First-principles data

Compound & Space group & System & experiment & Method & Remark & Volume [Å³ per atom] \\
\hline
Rh$_{2}$Co$_{3}$ & I4/mmm & - & - & DFT (PBEsol) & - & 11.7 \\
TaTiPt$_{10}$ & Pmmm & - & - & DFT (PBEsol) & - & 15.1 \\
NaSnF2Cl & P21/m & - & - & PET-MAD-S 1.6 (machine-learned potential) & - & 19.2 \\
Fe$_{3}$CoPdCu & P3m1 & - & - & r2SCAN meta-GGA & - & 12.3 \\
LaAuSb & P6$_{3}$/mmc & - & volume = 26.13 Å³/atom (295 K, diffraction) & r2SCAN meta-GGA & - & 27.1 \\
In$_{4}$GaSb$_{2}$As$_{3}$ & Cm & ε$_{biax}$ = +1% in the (100) plane & - & DFT (PBEsol) & - & 29.7 \\
CuO & R3m & - & CuO (C2/c): volume = 10.13 Å³/atom (diffraction) & DFT (PBEsol) & - & 11.0 \\
Sb4SeTe5 & Imm2 & at 1.5 GPa & - & r2SCAN-L & - & 30.3 \\
Ta4Ru5 & I4/mmm & - & - & DFT (PBEsol) & - & 15.3 \\
TiCo6Ge6 & P6/mmm & -0.75% uniaxial strain along [0001] & - & r2SCAN meta-GGA & - & 12.6 \\
barium silicide & P4$_{3}$32 & - & BaSi2 (P-3m1): volume = 25.20 Å³/atom (diffraction) & DFT (PBEsol) & - & 24.7 \\
MnNiSn$_{4}$ & P4/mmm & - & - & r2SCAN meta-GGA & not the ground state & 21.4 \\
V$_{3}$Cr$_{3}$Sb$_{2}$ & R32 & 5 GPa & - & PET-MAD-S 1.6 (machine-learned potential) & - & 13.7 \\
Ga2B2N3Sb & R3m & - & - & r2SCAN meta-GGA & - & 11.8 \\
TaNb$_{2}$Cr$_{2}$N$_{5}$ & Imm2 & - & - & HSE06 hybrid DFT & - & 9.9 \\
MgZr$_{4}$Co$_{5}$ & P4/mmm & - & - & SevenNet-0 (machine-learned potential) & - & 16.3 \\